Calculated properties

MN15 run on MgCoCrS₄ in Imma, neutral vacant Co site (Vac_{Co}), 28-atom simulation cell (remark: doubtful) finished: calculated widest gap near the Fermi level = 0.578 eV, calculated gap between filled and empty levels = 0.578 eV
PBEsol run on Sr₅Bi₂O₂ in P4/mmm, Cl atom occupying an O lattice site (Cl_{O}), on 1 of 8 sublattice sites finished: calculated widest gap near the Fermi level = 0.693 eV, calculated gap between filled and empty levels = 0.000 eV
PBEsol0 run on Co₃C₂Se₂O₁₀ in C2/m, Fe atom occupying a Co lattice site (Fe_{Co}) (site 1 of 2), on 1 of 6 sublattice sites (remark: doubtful) finished: calculated widest gap near the Fermi level = 3.069 eV
mTASK run on Cd₅Hg₃Se₆Te₂ in P1, neutral vacant Se site (Vac_{Se}) (site 1 of 6), 32-atom simulation cell finished: calculated widest gap near the Fermi level = 1.599 eV, calculated gap between filled and empty levels = 1.599 eV
HSE06 run on seligmannite (CuPbAsS₃), P atom occupying a S lattice site (P_{S}) (site 3 of 4), on 1 of 12 sublattice sites finished: calculated widest gap near the Fermi level = 1.395 eV, calculated gap between filled and empty levels = 0.000 eV; vs observed: undoped CuPbAsS3 (Pmn21): band gap 1.33 eV (295 K)
r2SCAN run on Li₃NbO₄ (trilithium niobate) in I4̄3m finished: calculated widest gap near the Fermi level = 4.458 eV, calculated gap between filled and empty levels = 4.458 eV
HSE06 run on K₂NaSbCl₆ in R3, Ra atom occupying a K lattice site (Ra_{K}) (site 2 of 2), on 1 of 8 sublattice sites finished: calculated widest gap near the Fermi level = 3.502 eV, calculated gap between filled and empty levels = 0.022 eV, net spin moment of the cell = 1 μB, largest spin moment on one atom = 0.188 μB
PBEsol run on Y₂Sc₅InN₈ in R3m, neutral vacant Sc site (Vac_{Sc}) (site 2 of 5), 48-atom simulation cell (remark: doubtful: the moment doesn't fit the electron count, so bands are partly filled on this k-mesh) finished: calculated widest gap near the Fermi level = 0.475 eV, calculated gap between filled and empty levels = 0.000 eV
HLE16 run on Cd2HgTe3 in C2, neutral Te vacancy (4-fold site), 24-atom cell finished: calculated widest gap near the Fermi level = 0.435 eV, calculated gap between filled and empty levels = 0.435 eV
HSE06 run on Ag3CuO2 in R-3m finished: calculated widest gap near the Fermi level = 1.300 eV, calculated gap between filled and empty levels = 1.300 eV
PBEsol run on HfTi₃Si₂C₆ in P3m1 finished: calculated widest gap near the Fermi level = 0.719 eV, calculated gap between filled and empty levels = 0.719 eV
HSE06 run on wurtzite zinc telluride in P6₃mc, Fe atom occupying a Zn lattice site (Fe_{Zn}), 12.5% Fe substitution finished: calculated widest gap near the Fermi level = 1.824 eV, calculated gap between filled and empty levels = 1.824 eV, net spin moment of the cell = 4 μB, largest spin moment on one atom = 3.532 μB; vs observed: ZnTe (P63mc): band gap 2.3 eV (nanostructure, micro-photoluminescence of single nanowires at room temperature)
DD-RSH-CAM run on TiGeN₂O in Cc, Si atom occupying a Ge lattice site (Si_{Ge}), on 1 of 6 sublattice sites finished: calculated widest gap near the Fermi level = 5.039 eV, calculated gap between filled and empty levels = 5.039 eV
HSE06 run on Sc2S3 in P-1, Sb substituting for S (site 2 of 6), 1 in 24 finished: calculated widest gap near the Fermi level = 0.817 eV, calculated gap between filled and empty levels = 0.817 eV, net spin moment of the cell = 1 μB, largest spin moment on one atom = 0.384 μB; vs observed: undoped Sc2S3 (Fddd): band gap 2.8 eV
vdW-DF2 run on Sr₃InCrO₆ in R3̄c (remark: not the ground state) finished: calculated widest gap near the Fermi level = 1.359 eV, calculated gap between filled and empty levels = 1.359 eV
HSE06 run on 2H-YCuO2 in P63/mmc, Ta substituting for Y, 12.5% Ta (remark: doubtful: the moment doesn't fit the electron count, so bands are partly filled on this k-mesh) finished: calculated widest gap near the Fermi level = 1.872 eV, calculated gap between filled and empty levels = 0.000 eV, net spin moment of the cell = 1.5 μB, largest spin moment on one atom = 0.678 μB; vs observed: undoped YCuO2 (phase not stated): optical gap 3.5 eV